Computed values

crystal, space group, case, method, result, observed
intermetallic CeNi5Sn3, Cmcm, -, r2SCAN meta-GGA, net magnetic moment 0.0 μB per atom, -
lithium tantalum nitride LiTaN2, I41/amd, -, r2SCAN meta-GGA, density 8.92 g/cm³; energy above competing phases -92 meV/atom; cohesive energy 6.05 eV/atom, -
U2ONS2, P-4m2, -, r²SCAN+rVV10, formation energy -2.3 eV per atom, -
CaBe2Si2, I4/mmm, no spin, DFT (PBE), formation energy -0.2 eV per atom, -
Ca9Si3Sb2, P-3m1, -, r2SCAN meta-GGA, formation energy -0.8 eV per atom, -
cubic rubidium telluride, -, -, DFT (PBE), density 3.11 g/cm³; energy above competing phases -163 meV/atom; cohesive energy 2.33 eV/atom, Rb2Te (phase not stated): density 3.62 g/cm³ (pycnometric)
Ni3Co2MnO8, R-3m, -, r²SCAN+U, largest atomic moment 2.69 μB; magnetisation 0.08 T; size of the spin polarisation at Fermi level 100 %; lead of parallel spins over the best other order -66 meV per magnetic atom, -
Mg2SiO4 (magnesium orthosilicate), I-42d, -, r2SCAN meta-GGA, volume 11 Å³ per atom, Mg2SiO4 (Pnma): volume 10.37 Å³/atom (diffraction)